Simulation summary

With DFT-PBEsol, we obtain for monoclinic TbHO₂(010) (3.6 Å thin film) a film thickness (nucleus to nucleus) of 4.112 Å and a shortest nearest-neighbor distance of 0.971 Å.
Calculations on SbTeSe (space group C2/m, #12) with DFT-PBEsol yield a G_Hill of 11.03 GPa, a Young's modulus E in the Hill approximation of 28.35 GPa, a VRH Poisson's ratio of 0.285, a polycrystalline longitudinal elastic wave velocity v_l of 2.430 km s⁻¹, a S-wave velocity of the polycrystalline material of 1.333 km s⁻¹ and a θ_D from elastic constants of 143.5 K.
Calculations on Cd substituting for Fe in La2FeAlO6 (space group I4/m) (1 in 4) with DFT-r2SCAN (remark: not the ground state) yield a calculated largest gap near E_F of 0.600 eV and a calculated HOMO-LUMO energy gap ΔE_HL of 0.334 eV.
Calculations on Sb substituting for Si in Si2SSe3 (space group Cm) (12.5% Sb) with r²SCAN+D3(BJ) (remark: doubtful: the k-mesh, or the interpolation on it, may be too coarse) yield a M_tot per cell of 0.333 μB and a highest spin moment of any atom of 0.081 μB.
With DFT-PBEsol, we obtain for a (100)-cut slab of BaAgSb (thickness t ≈ 7 Å (ordered-cell indices)) a lattice parameter along the a axis of 4.723 Å, a lattice constant b of 16.51 Å, an average nearest-neighbor distance of 2.926 Å and a distance between the outermost atomic planes of 5.035 Å.
Calculations on a neutral S-on-Te antisite (S_{Te}) in Hf₃Zr₂S₈Te₂ (space group P3̄m1, #164) (supercell size: 45 atoms) with r²SCAN+D3(BJ) yield an average nearest-neighbor outward relaxation at the defect site of -0.077 Å and a largest displacement of a host atom of 0.079 Å.
Calculations on MgGa₂SiAs₄(100) (space group I4̄2m, #121) (5.8 Å thin film) with SCAN (remark: doubtful) yield a vacuum work function of 4.62 eV.
Calculations on In₂Ga₂AlAs₅(100) (space group I4̄m2, #119) (4.1 Å thin film) with DFT (LDA) (remark: doubtful: it includes the strain energy of another functional's geometry) yield a γ_surf of 0.64 J/m2.
Calculations on Sc₂CrC₂ (space group C2/m, #12) with MACE-MPA-0 (machine-learned potential) yield a compression modulus of 121 GPa.
Calculations on a neutral Ba vacancy in BaLaPd2As2 (space group P-3m1) (24-atom cell, from the pure elements) with BEEF-vdW (remark: doubtful: it includes the strain energy of another functional's geometry) yield a defect formation enthalpy ΔH_f of 3.77 eV.
Calculations on an As-for-N substitution (As_{N}) in CuH₆N₂Br (space group C2/c, #15) (1 in every 12 substituted) with rVV10 yield a lattice parameter along the a axis of 7.021 Å, a lattice constant b of 12.72 Å, a lattice parameter c of 5.728 Å, a mean dopant-site bond length (CN = 3) of 1.525 Å and a ΔV_atom/V_atom of 3.330 %.
With r²SCAN+rVV10, we obtain for a neutral Zr vacancy in ZrRhAs (space group P31m) (27-atom cell, from the pure elements) (remark: doubtful: it includes the strain energy of another functional's geometry) a defect formation enthalpy ΔH_f of 2.84 eV.
With DFT-HSE06, we obtain for Bi substituting for Se in Sb2SeTe2 (space group Pnma) (1 in 8) a calculated HOMO-LUMO energy gap ΔE_HL of 0.000 eV.
Calculations on the (100) surface of Ti2RuB2 (space group P4/mbm) (8.7 Å film) with DFT-HSE06 yield a calculated energy gap of 0.00 eV.
With r²SCAN+D4, we obtain for an In-for-Zn substitution (In_{Zn}) (next to 2 S and 2 Se) in Cd₂Zn₃S₂Se₃ (space group Imm2, #44) (1 in every 9 substituted) (remark: doubtful: the moment doesn't fit the electron count, so bands are partly filled on this k-mesh) a calculated largest gap near E_F of 1.206 eV and a calculated HOMO-LUMO energy gap ΔE_HL of 0.000 eV.
Calculations on CsKNa₂TeSe (space group Pm, #6) with DFT-HSE06 yield a calculated energy gap of 2.70 eV.
With DFT-PBEsol, we obtain for a neutral Cl vacancy in double perovskite Cs2NaFeCl6 (space group Fm-3m) (30-atom cell, from the pure elements) a defect formation enthalpy ΔH_f of 1.25 eV.
Calculations on a Pd-for-Cu substitution (Pd_{Cu}) in stannite Cu₂CdSnSe₄ (10% Pd doping) with DFT-PBEsol yield a calculated HOMO-LUMO energy gap ΔE_HL of 0.000 eV.
In the lab, FeB (Pnma) shows a work function of 3.6 eV. Calculations on the (100) surface of FeB (space group Cmcm) (5.7 Å film) with DFT-PBEsol yield a vacuum work function of 4.79 eV.
With DFT-HSE06, we obtain for a P-for-S substitution (P_{S}) in Be₂SSe (space group P4̄m2, #115) (1 in every 16 substituted) an energy of substitution of 3.14 eV.
In experiments on bulk CaZnOS (P63mc), the band gap is 4.27 eV (powder, diffuse reflectance). Calculations on CaZnOS(112̄0) (space group P6₃mc, #186) (7.5 Å thin film) with DFT-HSE06 yield a calculated smallest direct gap of 3.994 eV.
With SevenNet-l3i5 (machine-learned potential), we obtain for a Ga-for-Al substitution (Ga_{Al}) in Fe₂CoAl (space group F4̄3m, #216) (1 in every 8 substituted) an energy of substitution of 0.64 eV.
With DFT-HSE06, we obtain for In₃Ga₂AsSb₄ (space group P1, #1) a calculated largest gap near E_F of 0.280 eV and a calculated HOMO-LUMO energy gap ΔE_HL of 0.280 eV.
Calculations on a (110)-cut slab of MgSc₂Ir (thickness ≈ 9 Å, indices referred to the ordered cell, Ru substituted for the outermost Ir) with HISS yield a vacuum work function of 3.71 eV.
With BEEF-vdW, we obtain for a Cl-for-C substitution (Cl_{C}) in Ti₃AlC (space group R3̄m, #166) (1 in every 7 substituted) (remark: doubtful: it includes the strain energy of another functional's geometry) an energy of substitution of 2.90 eV.
Calculations on a (001) film of Ca2PtAs2 (about 10 Å thick (on the ordered crystal's own axes)) with DFT-PBEsol yield a lattice parameter along the a axis of 4.327 Å, a lattice constant b of 10.55 Å, an average nearest-neighbor distance of 2.696 Å and a distance between the outermost atomic planes of 7.796 Å.
Calculations on K₂PdSSe (space group Cm, #8) with DFT-PBEsol yield an atomic volume of 24.9 Å³/atom.
With DFT-r2SCAN, we obtain for a Ga-for-Si substitution (Ga_{Si}) (next to 6 Fe, 1 Mn and 6 Si) in MnFe₃Si₄ (space group R3, #146) (1 in every 16 substituted) (remark: doubtful) an energy of substitution of 0.60 eV.
With DFT-PBEsol, we obtain for a Cd-for-Au substitution (Cd_{Au}) (6-fold site) in Au₃Sb₂ (space group P2₁/c, #14) (1 in every 18 substituted) an energy of substitution of 0.07 eV.
Calculations on NbW₃Mo₈ (space group Cmmm, #65) with DFT-PBEsol yield a compression modulus of 282 GPa.
With GAM, we obtain for a neutral I-on-Pt antisite (I_{Pt}) in a sheet of AcPtI (supercell size: 24 atoms) (remark: doubtful) a vacuum work function of 4.14 eV.
With DFT-HSE06, we obtain for a neutral Sb-on-Al antisite (site 2 of 2) in Ga4Al2AsSb5 (space group P1) (36-atom cell) a calculated largest gap near E_F of 0.397 eV and a calculated HOMO-LUMO energy gap ΔE_HL of 0.371 eV.